{"formula": "RbTlSe", "sg": "#160", "xc": "HSE06 hybrid DFT", "computed band gap [eV]": 1.99}
{"formula": "Ba4CaTe5", "sg": "#139", "xc": "HLE16", "remark": "doubtful", "mean electron effective mass [m_e]": 0.61}
{"formula": "Nb10FeRe", "sg": "#139", "xc": "MACE-MPA-0 (machine-learned potential)", "elastic constant C44 [GPa]": 20.26, "Poisson's ratio (Hill average)": 0.413, "longitudinal speed of sound in a polycrystal [km/s]": 5.201, "transverse speed of sound in a polycrystal [km/s]": 1.999, "elastic Debye temperature [K]": 260.7}
{"formula": "Hf4SiC2As", "sg": "P-6m2", "xc": "r2SCAN meta-GGA", "density of states within about 0.2 eV of the Fermi level [states/eV per atom]": 0.332}
{"formula": "Ba2PtZnN", "sg": "#123", "xc": "DFT (PBEsol)", "lowest optical phonon at the zone centre (negative if imaginary) [cm⁻¹]": 36.35}
{"formula": "BaCa2F6", "sg": "#71", "case": "lattice parameters set to BaPb2F6 values", "xc": "r2SCAN meta-GGA", "remark": "without LO-TO splitting", "highest zone-center phonon frequency [cm-1]": 300}
{"formula": "CdIn2PbO6", "sg": "#148", "xc": "r2SCAN meta-GGA", "formation energy [eV/atom]": -1.39}
{"formula": "VRuAgZn", "sg": "F-43m", "case": "on the lattice of VRuRhZn", "xc": "optB88-vdW", "net magnetic moment [μB/atom]": 0.23}
{"formula": "TiVS2Se2", "sg": "#164", "xc": "r2SCAN+D3(BJ)", "density [g/cm³]": 4.530, "mean distance to the nearest neighbour [Å]": 2.452, "lattice constant a [Å]": 3.394, "lattice constant c [Å]": 11.79, "mean distance from the V site to its 6 nearest neighbours [Å]": 2.488}
{"formula": "Mg3Hg2Se3Te2", "sg": "#8", "xc": "HISS+SOC", "computed smallest direct gap [eV]": 1.423, "hole mass (harmonic mean over directions) [m_e]": 0.312}
{"formula": "Ti2CGe MAX phase", "sg": "P63/mmc", "xc": "HSE06 hybrid DFT", "density of states within about 0.2 eV of the Fermi level [states/eV per atom]": 0.286}
{"formula": "BiPO4", "sg": "Cmcm", "xc": "RPA@r2SCAN", "formation energy [eV/atom]": -2.07, "lab value": "BiPO4 (monoclinic, P21/c): formation enthalpy = -1173 kJ/mol"}
{"formula": "GeSbTe3", "sg": "#160", "case": "-0.8% uniaxial deformation along [1-100]", "xc": "DFT-LDA", "remark": "without LO-TO splitting", "highest zone-center phonon frequency [cm-1]": 187}
{"formula": "SnGe", "sg": "#53", "case": "-1% uniaxial deformation along [010]", "xc": "HSE06 hybrid DFT", "volume [Å³/atom]": 28.5}
{"formula": "VS2", "sg": "#160", "case": "-3.6% [1-100] uniaxial strain, lateral dimensions fixed", "xc": "r2SCAN+D3(BJ)", "lowest optical phonon at the zone centre (negative if imaginary) [cm⁻¹]": 223.2}
{"formula": "Fr2CuAgTiS4", "sg": "C222", "xc": "HSE06 hybrid DFT", "density [g/cm³]": 5.233, "mean distance to the nearest neighbour [Å]": 2.617, "lattice constant a [Å]": 6.147, "lattice constant b [Å]": 14.22, "lattice constant c [Å]": 5.762, "mean distance from the S site to its 3 nearest neighbours [Å]": 2.417}
{"formula": "LaSeF", "sg": "Cmcm", "xc": "HSE06 hybrid DFT", "volume [Å³/atom]": 26.7}
{"formula": "BaBiAsO6", "sg": "#149", "xc": "DFT-LDA", "shear modulus (Hill average) [GPa]": 40.94, "Young's modulus (Hill average) [GPa]": 108.1, "elastic constant C11 [GPa]": 203.2, "elastic constant C12 [GPa]": 108.1, "elastic constant C13 [GPa]": 57.40}
{"formula": "SrAl5", "sg": "#216", "case": "lattice parameters set to SrMg5 values", "xc": "rMS-RPBEl", "remark": "doubtful", "density of states within about 0.2 eV of the Fermi level [states/eV per atom]": 0.575}
{"formula": "anti-CdI2-type Ti2O", "sg": "#164", "xc": "HISS", "remark": "without LO-TO splitting", "highest zone-center phonon frequency [cm-1]": 513}
{"formula": "ZnO", "sg": "#156", "xc": "PET-MAD-S 1.6 (machine-learned potential)", "volume [Å³/atom]": 11.8, "lab value": "ZnO (P63mc): volume = 11.90 Å³/atom (293 K, diffraction)"}
{"formula": "KLiCu2Br4", "sg": "#23", "case": "+1% uniaxial deformation along [010]", "xc": "GLLB-SC", "computed smallest direct gap [eV]": 5.062}
{"formula": "AlIr2Sn2", "sg": "P-3m1", "xc": "MACE-MPA-0 (machine-learned potential)", "formation energy [eV/atom]": -0.40}
{"formula": "In3Sn", "sg": "#221", "xc": "r2SCAN meta-GGA", "formation energy [eV/atom]": 0.06}
{"formula": "LiNi", "sg": "#166", "xc": "DFT (PBEsol)", "volume [Å³/atom]": 12.4}
{"formula": "NaCaScF6", "sg": "P3", "xc": "PET-MAD-S 1.6 (machine-learned potential)", "volume [Å³/atom]": 11.1}
{"formula": "TiRhAg2", "sg": "#139", "case": "under an applied pressure of 3 GPa", "xc": "r2SCAN meta-GGA", "change in volume [%]": -1.794}
{"formula": "TiMoSi2C4", "sg": "#156", "xc": "HSE06 hybrid DFT", "volume [Å³/atom]": 11.6}
{"formula": "Sc3Sb2Se", "sg": "#164", "xc": "WC", "volume [Å³/atom]": 23.1}
{"formula": "Sn2SiGe3", "sg": "#156", "xc": "DFT (PBEsol)", "remark": "without LO-TO splitting", "highest zone-center phonon frequency [cm-1]": 339}
{"formula": "BaMgAg2", "sg": "#166", "xc": "HSE12s", "volume [Å³/atom]": 29.6}
{"formula": "Zn2LaSi2", "sg": "P4/mmm", "xc": "r2SCAN meta-GGA", "density of states within about 0.2 eV of the Fermi level [states/eV per atom]": 0.289, "Drude plasma energy (mean over directions) [eV]": 5.138, "Drude plasma energy (in the basal plane) [eV]": 5.180, "Drude plasma energy (along c) [eV]": 5.054, "resistivity times mean free path, ρλ (mean over directions) [10⁻¹⁶ Ω m²]": 15.93, "resistivity times mean free path, ρλ (in the basal plane) [10⁻¹⁶ Ω m²]": 15.62}